Calculated properties

Compound & Symmetry & Method & Result & experiment \\
\hline
Cs₂RbVCl₆ & Fm-3m & r2SCAN+U+rVV10 & spin splitting between the valence band edges 0.94 eV; opposite-spin CBM relative to the overall CBM 1.15 eV & - \\
Zn₂NpO₂(PO₄)₂ & C2/m & r²SCAN & me* along b 1.5 m_e & - \\
Ca₂Co₅Ge₄ & Fmmm & r²SCAN & mean net atomic charge of Ca from Bader analysis 1.41 e; mean net atomic charge of Co from Bader analysis -0.30 e; mean net atomic charge of Ge from Bader analysis -0.33 e & - \\
Ce₆CrSi₂S₁₄ & P1 & r²SCAN & magnetic moment at the Cr site 3.30 Bohr magnetons & - \\
La₄Mn₃TiO₁₂ & P-1 & r2SCAN+U & elastic stiffness C11 266 GPa; elastic stiffness C12 105 GPa; elastic stiffness C13 134 GPa; elastic stiffness C22 173 GPa; elastic stiffness C23 124 GPa; elastic stiffness C33 252 GPa & - \\
DyRuSi & Pnma & r²SCAN & real permittivity ε′ at 633 nm 4.4; Im(ε) at 633 nm 19 & - \\
Pb(N₃)Br & Pnma & HSE & computed minimum direct band gap 3.83 eV; computed band gap with SOC 2.97 eV; computed minimum vertical band gap in the presence of SOC 3.30 eV & - \\
Zr₆CuSn₂ & P-62m & r²SCAN & worst-axis ρ0λ 43.0 ×10⁻¹⁶ Ω m² & - \\
Y2MgCu2 & Immm & r²SCAN & average volume per atom 21.4 A^3/atom & Y2MgCu2 (P4/mbm): volume = 21.76 Å³/atom (diffraction) \\
V4GaC2 & Cmcm & r²SCAN & total magnetic moment per atom 0.00 μ_B/atom & - \\
CuTi₁₆S₃₂ & R3m & r²SCAN & mean net atomic charge of Cu from Bader analysis 0.63 e; mean net atomic charge of Ti from Bader analysis 1.86 e; mean net atomic charge of S from Bader analysis -0.95 e & - \\
MnCoNi₄ & Pmmm & r²SCAN & elastic stiffness C11 353 GPa; elastic stiffness C12 159 GPa; elastic stiffness C13 55.0 GPa; elastic stiffness C22 266 GPa; elastic stiffness C23 168 GPa; elastic stiffness C33 332 GPa & - \\
Ba₄AgZn₃ & Pmm2 & r²SCAN & average volume per atom 35.5 A^3/atom & - \\
Sn4Bi & P21/c & r2SCAN+rVV10 & mean net atomic charge of Sn from Bader analysis 0.03 e; mean net atomic charge of Bi from Bader analysis -0.13 e & - \\
MgHf₆In & P4/mmm & r²SCAN & absolute value of the nuclear quadrupole coupling constant of indium 20.4 MHz; highest In NQR frequency 3.41 MHz & - \\
SrLa₄Al₄TiO₁₅ & Pmma & r²SCAN & formation energy from the elements -3.58 eV atom⁻¹ & - \\
MnHAsO₄·H₂O & P2₁ & HSE & largest absolute integrated magnetization in any Mn atomic sphere 4.27 Bohr magnetons & - \\
In3Sn & I4/mmm & r²SCAN & mean Bader basin volume V_Bader of In 25.9 Å³; mean Bader basin volume V_Bader of Sn 28.8 Å³ & - \\
Rb₄BeSb₂ & R-3m & r2SCAN+rVV10 & ab-plane hole mass 2.6 m_e; m*h,∥c 6.0 m_e & - \\
InSbS₄ & Imma & r²SCAN & electron band mass 0.51 m_e & - \\
defect stannite zinc selenogallate & - & r²SCAN & elastic stiffness C11 71.3 GPa; elastic stiffness C12 43.4 GPa; elastic stiffness C13 30.5 GPa; elastic stiffness C33 67.3 GPa; elastic stiffness C44 33.9 GPa; elastic stiffness C66 47.8 GPa & - \\
mullite-type Al₈O₅(BO₄)(BO₃)₃ & - & r²SCAN & average volume per atom 10.2 A^3/atom & volume = 10.30 Å³/atom (293 K, diffraction) \\
Ni₃Ir & Pmm2 & r²SCAN & Ni 3d electron count per atom (filled states) 8.8; nickel 3d band centre (filled states only, Fermi level at zero) -2.25 eV; Ir 5d electron count per atom (filled states) 8.0; iridium 5d band centre (filled states only, Fermi level at zero) -3.78 eV & - \\
Co2GaAl & P4/mmm & r²SCAN & Al 3p electron count per atom (filled states) 2.3; aluminum 3p band centre (filled states only, Fermi level at zero) -4.40 eV & - \\
Li4GaCr3O8 & P2/m & r2SCAN + SOC & magnetic anisotropy constant K 0.18 MJ/m³; magnetic anisotropy ΔE 0.053 meV per magnetic atom & - \\
MgCu4Au5 & P4/mmm & r²SCAN & closest Cu–Au contact distance 2.66 angstrom; closest Mg–Au contact distance 2.81 angstrom & - \\
NiCu₄Zn₁₅ & P4/mmm & r²SCAN & real permittivity ε′ at 633 nm -20; Im(ε) at 633 nm 21 & - \\
NiPdO & P4/mmm & r²SCAN & bulk modulus B0 168 GPa & - \\
ZrNb6Cl18 & R-3 & r2SCAN+rVV10 & mean net atomic charge of Zr from Bader analysis 2.45 e; mean net atomic charge of Nb from Bader analysis 1.39 e; mean net atomic charge of Cl from Bader analysis -0.60 e & - \\
Cu2PuBr6 & P21/c & r2SCAN+rVV10 & electron effective mass at 5° from the c axis 5.4 m_e; me* along b 18 m_e; electron effective mass at 5° from the normal to the bc plane 31 m_e & - \\
Hf₃Pd₄Sb₄ & Pm & r²SCAN & closest Pd–Sb contact distance 2.61 angstrom; closest Hf–Sb contact distance 2.80 angstrom; closest Hf–Pd contact distance 2.93 angstrom & - \\
Sc₂Rh₅Ir & Pbam & r²SCAN & Sc 3d electron count per atom (filled states) 1.8; scandium 3d band centre (filled states only, Fermi level at zero) -2.62 eV; Rh 4d electron count per atom (filled states) 8.3; rhodium 4d band centre (filled states only, Fermi level at zero) -2.55 eV; Ir 5d electron count per atom (filled states) 7.9; iridium 5d band centre (filled states only, Fermi level at zero) -2.89 eV & - \\